MAX-phase Ti2CGe by vdW-DF-C09 → calculated band gap 0.0 eV [experiment: band gap = 0 eV (a metal, no gap)]